1. Ti<sub>4</sub>CO<sub>2</sub>N (space group P4/mmm), 1 + 1 superlattice: LDA density of states within about 0.4 eV of the Fermi level 0.519 states/eV per atom
2. Mg<sub>2</sub>HgAs<sub>2</sub> (space group P3m1): LDA reflectance at 589 nm 48.82 %, refractive index at 589 nm 4.559, extinction coefficient at 589 nm 2.175, refractive index at 193 nm 0.830, extinction coefficient at 193 nm 2.214
3. LaFI<sub>2</sub>, nanosheet, two layers, parallel, I over La: r2SCAN+D3(BJ) electron affinity 3.7 eV
4. LaCoSiP (space group P4/nmm): r²SCAN magnetic moment 0.1 μB per atom
5. ordered BaMg<sub>2</sub>Zn<sub>0.5</sub>Cd<sub>0.5</sub>Au (space group P4mm), 1 + 1 superlattice: HSEsol+SOC volume 26 Å³ per atom
6. PdNiGe (space group P4/nmm): GGA-PBEsol density of states within about 0.4 eV of the Fermi level 0.223 states/eV per atom
7. CuScS<sub>2</sub> (space group I-42d): HSE volume 21 Å³ per atom; vs experiment: CuScS2 (P3m1): volume 18.40 Å³/atom (diffraction)
8. CaCoRuSiGe (space group P4mm), 2 + 2 superlattice: SCAN density of states within about 0.4 eV of the Fermi level 0.576 states/eV per atom
9. NbPd<sub>3</sub> (space group Pmmn): SOGGA volume 15 Å³ per atom; vs experiment: NbPd3 (I4/mmm): volume 14.90 Å³/atom (diffraction)
10. TiIrRh (space group P2/c), 2 + 2 superlattice: r²SCAN formation energy -0.8 eV per atom
11. Y<sub>4</sub>PdAuPb<sub>2</sub> (space group Pm), 1 + 1 superlattice: GGA-PBEsol density of states within about 0.4 eV of the Fermi level 0.664 states/eV per atom
12. Ta<sub>3</sub>Nb<sub>3</sub>GaPt (space group R-3), 2 + 2 superlattice: GGA-PBEsol density of states within about 0.4 eV of the Fermi level 1.096 states/eV per atom
13. FeCoRuGe (space group F-43m), 1 + 1 superlattice: PET-OMat-S (machine-learned potential) shear modulus (Hill average) 57.73 GPa, Young's modulus (Hill average) 158.5 GPa, highest zone-centre vibration of the computed cell 223.3 cm⁻¹, Poisson's ratio (Hill average) 0.372, longitudinal speed of sound in a polycrystal 5.503 km/s, transverse speed of sound in a polycrystal 2.480 km/s
14. PtAuAl (space group Cmmm), 1 + 1 superlattice: r²SCAN mean distance from Pt to its 14 nearest neighbours 2.947 Å
15. Mg<sub>2</sub>LaSmCu<sub>4</sub> (space group P-3m1), 2 + 2 superlattice: HSE density of states within about 0.4 eV of the Fermi level 0.580 states/eV per atom, spin polarisation near the Fermi level 19.00 %, largest spin moment on one atom 5.720 μB
16. Pt<sub>3</sub>Au (space group Pm-3m): LDA (remark: doubtful: it includes the strain energy of another functional's geometry) formation energy 0.1 eV per atom
17. LaPdAlGa (space group C2/m), 2 + 2 superlattice: r²SCAN density of states within about 0.4 eV of the Fermi level 0.635 states/eV per atom
18. SrNiPdGaSi (space group Pma2), 2 + 2 superlattice: r²SCAN formation energy -0.6 eV per atom
19. Sr<sub>6</sub>Sn<sub>2</sub>O (space group P-3m1): optB86b-vdW (remark: doubtful: the average over energy may be far from the value at the Fermi level itself, and can even change the other way) density of states within about 0.4 eV of the Fermi level 0.314 states/eV per atom
20. Zn4S2TeSe (space group I-4), 1 + 1 superlattice: optB86b-vdW electron effective mass 0.12 electron masses
21. ordered MgSn<sub>0.5</sub>Ge<sub>0.5</sub>O<sub>3</sub> (space group Amm2), 2 + 2 superlattice: GGA-PBEsol volume 10 Å³ per atom
22. MnFeCo<sub>2</sub>Si<sub>2</sub> (space group Pmc2<sub>1</sub>), 1 + 1 superlattice: rVV10 density of states within about 0.4 eV of the Fermi level 0.826 states/eV per atom, spin polarisation near the Fermi level -21.26 %, largest spin moment on one atom 2.582 μB
23. ScAgCuIn (space group F-43m): HSE12 density of states within about 0.4 eV of the Fermi level 0.267 states/eV per atom, shear modulus (Hill average) 39.00 GPa, Young's modulus (Hill average) 103.0 GPa, elastic constant C11 117.3 GPa, elastic constant C12 84.84 GPa, elastic constant C44 69.13 GPa
24. TaVNi6 (space group Pmm2), 1 + 1 superlattice: r²SCAN density 10.56 g/cm³, mean distance to the nearest neighbour 2.460 Å, lattice constant a 4.140 Å, lattice constant b 5.013 Å, lattice constant c 4.427 Å, mean distance from Ta to its 12 nearest neighbours 2.557 Å